Formula & Symmetry & Case & Functional & Remark & Result & experiment \\
\hline
orthorhombic magnesium cadmium oxide MgCd3O4 & No. 47 & - & MACE-MPA-0 (machine-learned potential) & without LO-TO splitting & highest optical phonon frequency at Γ 465 cm^-1 & - \\
tetragonal Hf-Nb-In compound Hf2Nb2In & No. 139 & - & PBEsol & - & D(E) averaged from about 0.4 eV below to about 0.4 eV above EF 0.860 states/eV per atom & - \\
rhombohedral tin cadmium sulfide SnCdS2 & No. 166 & - & rSCAN & doubtful: it includes the strain energy of another functional's geometry & formation energy from the elements -0.54 eV atom⁻¹ & - \\
ZnYSn2 & P4/mmm & - & MACE-MPA-0 (machine-learned potential) & - & elastic modulus C44 30.12 GPa; Poisson's ratio νH in the Hill approximation 0.302; longitudinal wave velocity of the polycrystalline aggregate 3.720 km/s; shear sound speed (polycrystalline) 1.983 km/s; θD^el 230.6 K & - \\
monoclinic silver barium bromide AgBa2Br5 & No. 15 & - & PBEsol & - & directionally averaged hole effective mass (harmonic mean) 0.859 m₀; Hill shear modulus 8.54 GPa; aggregate Young's modulus Y (VRH) 23.32 GPa; Poisson's ratio νH in the Hill approximation 0.366; longitudinal wave velocity of the polycrystalline aggregate 2.795 km/s & - \\
TaRu2Ti & Fm-3m & - & r2SCAN & - & D(E) averaged from about 0.2 eV below to about 0.2 eV above EF 0.908 states/eV per atom; average Fermi velocity 3.290 10⁵ m/s; Hill shear modulus 86.07 GPa; aggregate Young's modulus Y (VRH) 231.7 GPa; elastic modulus C11 351.8 GPa; elastic modulus C12 200.0 GPa & - \\
cubic Ta-Rh-Co compound TaRhCo4 & No. 216 & - & PET-OMat-S (machine-learned potential) & - & compression modulus 205 GPa & - \\
CuYTe2 & R3m & - & r²SCAN+D3(BJ) & without LO-TO splitting & highest optical phonon frequency at Γ 229 cm^-1 & - \\
A15 Cr3Pt & - & P = 6 GPa & r2SCAN & - & unit cell dimension a 4.605 Å; mass density 11.94 g/cm3; average distance from each atom to its closest neighbor 2.371 Å; shortest Cr–neighbor distance in the first coordination shell 2.303 Å; longest Cr bond length in the first coordination shell 2.820 Å; relative volume change -2.033 % & Cr3Pt (Pm-3n) at ambient pressure: a = 4.706 Å (diffraction) \\
tetragonal Sc-Zr-Ga compound ScZrGa & No. 107 & cell parameters taken from ScZrAl & HSE06 & - & calculated band gap 0.00 eV & - \\
monoclinic Hg6SeSTe4 & No. 5 & - & PET-MAD-S 1.6 (machine-learned potential) & - & compression modulus 14 GPa & - \\
Au3Si & Pm-3m & - & HSE06 & - & D(E) averaged from about 0.2 eV below to about 0.2 eV above EF 0.306 states/eV per atom; average Fermi velocity 10.02 10⁵ m/s & - \\